First-principles data

CClF3 (Cmc21), P = 2 GPa | MACE-MPA-0+D3(BJ) (machine-learned potential) | V/N 14.4 Å³/atom
ordered Fr2Se0.5S2.5 (Cm) | r²SCAN+D3(BJ)-ATM+SOC | V/N 36.1 Å³/atom
Y3Zn (P4/mmm) | PET-OMat-S (machine-learned potential) | V/N 27.9 Å³/atom
Tl2SnHg2Te4 (C2/m) | DFT (LDA) | V/N 30.7 Å³/atom
NaBaTa2O6 (P4/mmm) | DFT-HSE06 | V/N 13.0 Å³/atom
Mg4ScAg (P4/mmm) | DFT-HSE06 | V/N 21.4 Å³/atom
MgZn8 (I4/mmm) | DFT-HSE06 | V/N 15.8 Å³/atom
AgHg2ScSe4 (I-42m) | SevenNet-l3i5 (machine-learned potential) | V/N 29.7 Å³/atom
Mo2RhCo (Pmmm), +1.2% axial strain in the [001] direction | PET-MAD-S 1.6 (machine-learned potential) | V/N 13.8 Å³/atom
Mo2VSi3 (Amm2) | SevenNet-l3i5 (machine-learned potential) | V/N 13.6 Å³/atom
RuPtO4 (Cmmm), (001)-plane biaxial strain: +2.4% | DFT-PBEsol | V/N 10.9 Å³/atom
WN2 (P-6m2), -1.2% biaxial strain in the (10-10) plane | r²SCAN+SOC | V/N 9.4 Å³/atom; vs observed: unstrained WN2 (R-3m): volume = 13.18 Å³/atom (diffraction)
Ag2MnSiS3Se (Cm) | DFT-PBEsol | V/N 21.2 Å³/atom
NiCr (Pmma) | DFT-r2SCAN | V/N 10.8 Å³/atom
Ta4NbWC3 (P3m1) | N12 | V/N 13.3 Å³/atom
CaZn2O3 (Immm) | PBEsol+D3 | V/N 11.2 Å³/atom